Computed values

Task: estimate the PBE+D3(BJ) result for tetragonal LaOBiS2 (+0.75% axial strain in the [110] direction) (remark: without LO-TO splitting).
Answer: maximum zone-center phonon frequency (no LO-TO splitting) 489 cm-1

Task: estimate the PBEsol result for YSi2 [P6/mmm] (+3% biaxial strain in the (0001) plane, other dimensions held) (remark: without LO-TO splitting).
Answer: maximum zone-center phonon frequency (no LO-TO splitting) 348 cm-1

Q: What does PET-OMat-S (machine-learned potential) give for ReCr3 [P4/mmm] (remark: without LO-TO splitting)?
A: The maximum zone-center phonon frequency (no LO-TO splitting) is 301 cm-1.

Q: What does PBEsol give for K2NaAlF6 [Fm-3m] (-2.25% biaxial strain in the (111) plane) (remark: without LO-TO splitting)?
A: The maximum zone-center phonon frequency (no LO-TO splitting) is 592 cm-1.
Experimentally, unstrained K2NaAlF6 (Fm-3m) has a highest zone-centre phonon of 590 cm⁻¹ (infrared band).

Q: What does r²SCAN give for HfRe2 [P63/mmc] (remark: without LO-TO splitting)?
A: The maximum zone-center phonon frequency (no LO-TO splitting) is 250 cm-1.

Task: estimate the PET-OMat-S (machine-learned potential) result for orthorhombic W2C (-0.8% axial strain in the [001] direction) (remark: without LO-TO splitting).
Answer: maximum zone-center phonon frequency (no LO-TO splitting) 715 cm-1

Task: estimate the r²SCAN result for wurtzite MgO (remark: without LO-TO splitting).
Answer: maximum zone-center phonon frequency (no LO-TO splitting) 539 cm-1
When MgO (rocksalt, Fm-3m) is measured, the highest zone-centre phonon is 396.5 cm⁻¹ (single crystal, 295 K, infrared reflectance).

Task: estimate the vdW-DF-cx result for rock-salt HfN [Fm-3m] (remark: without LO-TO splitting).
Answer: maximum zone-center phonon frequency (no LO-TO splitting) 506 cm-1

Q: What does MACE-MPA-0 (machine-learned potential) give for AlTlP2 [R3m] (remark: without LO-TO splitting)?
A: The maximum zone-center phonon frequency (no LO-TO splitting) is 401 cm-1.

Q: What does PET-OMAD-S (machine-learned potential) give for Al2ScB5As8 [Cm] (remark: without LO-TO splitting)?
A: The maximum zone-center phonon frequency (no LO-TO splitting) is 615 cm-1.

Q: What does PBEsol give for Ce3HfO8 [C2/m] (remark: without LO-TO splitting)?
A: The maximum zone-center phonon frequency (no LO-TO splitting) is 581 cm-1.

Task: estimate the PET-OMat-S (machine-learned potential) result for NaGe2 [P-3m1] (remark: without LO-TO splitting).
Answer: maximum zone-center phonon frequency (no LO-TO splitting) 238 cm-1